Calculated properties

Crystal  Space group  System  Theory  Volume [Å3/atom]  expt.
Hf2NbC3  P-3m1, trigonal  -  r2SCAN  12  -
anticotunnite Li2O  -  -  r2SCAN  8  Li2O (Fm-3m): volume = 8.26 Å³/atom (diffraction)
CaNi3ZnAl  P-6m2, hexagonal  -  LDA  14  -
ordered V5Ge1.5Si1.5  Fmm2, orthorhombic  -  r2SCAN  13  -
SrZn3Ga  I4mm, tetragonal  -  r2SCAN  20  -
YIrGa3  Pnma, orthorhombic  -  r2SCAN  19  -
MgHgTe2  R3m  -  HSE06+D3  33  -
Hf36F  P3m1, trigonal  without spin polarization  r2SCAN  22  -
TaIr2Te2  Pbam, orthorhombic  -  r²SCAN+rVV10  22  -
La2Al2Ge3  C2/m, monoclinic  -  r²SCAN+rVV10  24  -
Cu2HgIn2S5  C2221, orthorhombic  -  HSE06+D3  21  -
SnSb3  R3m  -  r²SCAN+rVV10  30  -
LaY3O6  Ia-3, cubic  -  PBEsol  15  -
Cu8Ge  I4/mmm  -  PBEsol  12  -
HfMoC2  R-3m, rhombohedral  -  r2SCAN  11  -
h-YInO3  -  -  r²SCAN+rVV10  14  volume = 13.86 Å³/atom (diffraction)
ordered Mg0.5Cd0.5Te  P-4m2, tetragonal  -  r²SCANh  34  -
LaBi2  Cmcm  -  r²SCAN+rVV10  32  -
Zr3RhS  Cmcm  -  r2SCAN  20  -
LiMoO2(PO4)  Pna21  -  r2SCAN  11  LiMoO2(PO4) (P21/c): volume = 12.47 Å³/atom (293 K, diffraction)
Mn2Co3Al  P-3m1, trigonal  -  r2SCAN  11  -
Ga3AlO6  R-3  -  r²SCAN+rVV10  9  -
GaVO2  C2/m, monoclinic  -  r²SCAN+U  12  -
famatinite-type Cu3SbSe4  -  -  r2SCAN  23  volume = 22.59 Å³/atom (diffraction)